DFT results

We ran SCAN+rVV10 on Rb3NbO4 (#121) (+4.5% biaxial strain in the (100) plane, other dimensions held) and found that its theoretical bandgap is 3.29 eV. When MgZnMo2N4 (#164) (-2.4% uniaxial strain along [0001]) is calculated with mTASK, the theoretical bandgap is 0.91 eV. We ran HSE06 hybrid DFT on WCu3 (#225) and found that its theoretical bandgap is 0.00 eV. We ran DFT-LDA on Mg2IrCuO6 (#146) and found that its theoretical bandgap is 0.00 eV. When Ba7Y3C2 (#65) (on the lattice of Ba7Y3O2) is calculated with HSE06 hybrid DFT, the theoretical bandgap is 0.00 eV. We ran r2SCAN meta-GGA on ScFe5 (#191) and found that its theoretical bandgap is 0.00 eV. We ran SCAN on RbMgCrBr6 (#149) and found that its theoretical bandgap is 2.64 eV. When Rh8Ge (#139) (+3% biaxial strain in the (110) plane) is calculated with r2SCAN+rVV10, the theoretical bandgap is 0.00 eV. We ran SCAN on Rb3RhO4 (#139) (remark: doubtful: the run may have ended in a false, metastable or unconverged electronic or spin state) and found that its theoretical bandgap is 0.00 eV. We ran r2SCAN meta-GGA on Mg4Hf4Cu3AgAu4 (#215) and found that its theoretical bandgap is 0.00 eV. When SbGaSe2Te (#160) is calculated with DFT-LDA, the theoretical bandgap is 0.00 eV. When Hf3Nb3Pt2 (#25) (-4.5% uniaxial strain along [010]) is calculated with vdW-DF2, the theoretical bandgap is 0.00 eV. We ran PBEsol+SOC on C14H16Cu2N8S4 (P-1) (at 0.5 GPa) and found that its theoretical bandgap is 0.25 eV. When CaO6I2 (#15) is calculated with DD-r2SCANH, the theoretical bandgap is 5.87 eV. We ran HSE06 hybrid DFT on TiNb2WCo2 (I4mm) and found that its theoretical bandgap is 0.00 eV. When C28H16N2 (C2/c) (at 4.5 GPa) is calculated with vdW-DF3-opt2, the theoretical bandgap is 1.24 eV. We ran DFT (PBEsol) on YNi2Pb (#194) (on the lattice of YNi2Ga) and found that its theoretical bandgap is 0.00 eV. We ran r2SCAN meta-GGA on scandium niobate (#65) (+1.6% uniaxial strain along [100], other dimensions held) and found that its theoretical bandgap is 2.30 eV. When unstrained ScNbO4 (monoclinic wolframite-type, P2/c) is measured, the band gap is 4.8 eV (powder, UV-vis diffuse reflectance). When Co4Ni3Cu (#10) (+1% uniaxial strain along [010]) is calculated with DFT (PBEsol), the theoretical bandgap is 0.00 eV. When Ta4Ru2NiAl9 (#99) (-4.5% biaxial strain in the (001) plane) is calculated with HSE06 hybrid DFT, the theoretical bandgap is 0.00 eV. We ran HSE06 hybrid DFT on Ca3Sc3Sn2TaO14 (P321) and found that its theoretical bandgap is 4.70 eV. When HfPoSe4 (#10) is calculated with DFT-LDA, the theoretical bandgap is 1.06 eV. We ran HSE06 hybrid DFT on In4Ga3AlAs8 (#115) and found that its theoretical bandgap is 0.86 eV. When Nb2MnFeIr2Al2 (P-4m2) is calculated with HISS (remark: doubtful: the cells may be in different spin or electronic states, so their differences needn't come from the stated change), the theoretical bandgap is 0.00 eV. When AgBa2Fe2N3 (#9) is calculated with HSE06 hybrid DFT, the theoretical bandgap is 1.57 eV. We ran r2SCAN+D3(BJ) on hydrogen iodide (#62) and found that its theoretical bandgap is 3.68 eV. We ran DD-r2SCANH+SOC on K6H2ClF3 (#8) and found that its theoretical bandgap is 6.91 eV. We ran HSE06 hybrid DFT on MgCdAgInS4 (#8) (+3.6% shear strain between [001] and [010]) and found that its theoretical bandgap is 1.55 eV. When Co2NbGe2 (#139) is calculated with HSE06 hybrid DFT, the theoretical bandgap is 0.00 eV. When lithium orthoantimonate (#139) is calculated with GW (G₀W₀@r2SCAN), the theoretical bandgap is 4.21 eV. We ran HSE06 hybrid DFT on ReCo3 (#194) (on the lattice of ReIr3) (remark: doubtful: the cell isn't fully relaxed) and found that its theoretical bandgap is 0.00 eV. We ran DFT (PBEsol) on RbFeCl3 (Pm-3m) and found that its theoretical bandgap is 0.00 eV.